Calculated properties

Li2HfF6 (lithium hexafluorohafnate) [P-31m, no. 162]
functional: r2SCAN meta-GGA
rigidity modulus: 43 GPa
Young's modulus of elasticity: 106 GPa

FeZrSi [Pnma, no. 62], no spin
functional: r2SCAN meta-GGA
calculated density: 6.58 g/cm^3
cohesive energy Ec: 5.63 eV atom⁻¹
N(EF): 0.325 per eV per atom

LaCuIn5 [P4/mmm], interstitial H
functional: r2SCAN meta-GGA
binding energy of a single interstitial H atom: -0.48 eV
effective volume of one added hydrogen atom: 3.5 Å^3
total magnetic moment of the cell with one extra H atom relative to the pristine cell: 0.00 μB

InCuMg(110) surface [F-43m, no. 216]
functional: r2SCAN+rVV10
work function φ: 4.08 eV

Al7Ga8HgAg16Te32 [I-4, no. 82]
functional: r2SCAN+rVV10
net magnetic moment μ: 0.00 μB/atom

Fe4MnSiB2(114) surface [I4/mcm, no. 140]
functional: r2SCAN meta-GGA
specific surface energy: 2.51 J/m2

Sr2ErBiO6 [P21/c]
functional: r2SCAN meta-GGA
rigidity modulus: 72 GPa
Young's modulus of elasticity: 183 GPa

Ni2TlS2 [I4/mmm, no. 139]
functional: r2SCAN meta-GGA
atomic volume: 18.4 Å³/atom
expt.: volume = 18.36 Å³/atom (diffraction)